Calculated properties

| compound | space group | case | experiment | functional | remark | result |
|---|---|---|---|---|---|---|
| MnS | P6₃/mmc, No. 194 | under an applied pressure of 2 GPa | MnS (F-43m) at ambient pressure: volume 21.95 Å³/atom (diffraction) | PET-OMat-S (machine-learned potential) | doubtful: it relaxed to a cell whose proportions differ from the given one's by over 8% | volume per atom 14.5 Å³ per atom |
| Al₃PAsSb | P3m1, No. 156 | - | - | MACE-MPA-0 (machine-learned potential) | - | lowest zone-center optical phonon frequency (negative if imaginary) 57.77 cm⁻¹ |
| WMo₃SSe₇ | - | two-dimensional crystal, -2% in-plane biaxial strain | - | SevenNet-0 (machine-learned potential) | - | elastic strain energy 11.09 meV atom⁻¹; average in-plane stress σ2D (+ tensile, − compressive) -2.941 N/m |
| SiGe | Cm, No. 8 | +2.4% (001) biaxial strain | - | Tersoff (force field) | - | volume per atom 21.9 Å³ per atom |
| Zr₂Ti₃N₅ | I4/mmm, No. 139 | -1.5% (001) biaxial strain | - | DFT (PBE) | - | volume per atom 10.6 Å³ per atom |
| Sc₂ZrAs₂Se₂ | Pmmm, No. 47 | +4.5% (010) biaxial strain | - | DFT (r2SCAN) | - | electronic density of states near the Fermi level (within about 0.2 eV) 0.424 states/eV per atom |
| Hg₂ZnTe₃ | Imm2, No. 44 | - | - | MACE-MPA-0 (machine-learned potential) | - | volume per atom 34.5 Å³ per atom |
| YAl2Si2 | P-3m1 | -1.2% uniaxial strain along [1-100] | - | DFT (PBE) | - | electronic density of states near the Fermi level (within about 0.2 eV) 0.332 states/eV per atom; elastic strain energy 1.017 meV atom⁻¹; uniaxial stress σ (positive in tension) -1.260 GPa |
| MgCdSSe | Pmm2, No. 25 | - | - | revPBE | - | polycrystalline shear modulus in the Voigt-Reuss-Hill approximation 16.57 GPa; Young's modulus (Voigt–Reuss–Hill average) 44.31 GPa; νH 0.337; polycrystalline longitudinal sound velocity 4.243 km s⁻¹; transverse sound velocity vt of the polycrystalline aggregate 2.103 km s⁻¹ |
| Ag₂O | P3̄m1, No. 164 | with the lattice vectors of Ag₂F | - | DFT-LDA | - | D(EF) 1.105 states/eV per atom; Fermi-surface average of vF 1.958 10⁵ m/s |
| face-centered cubic Al | - | -2% axial strain in the [111] direction | unstrained Al (Fm-3m): volume 16.60 Å³/atom (diffraction) | EAM (force field) | - | volume per atom 16.3 Å³ per atom |
| ZnLa₂P₂Te | P6̄m2, No. 187 | -0.75% (0001) biaxial strain | - | r²SCAN+D3(BJ) | - | computed minimum direct band gap 1.869 eV |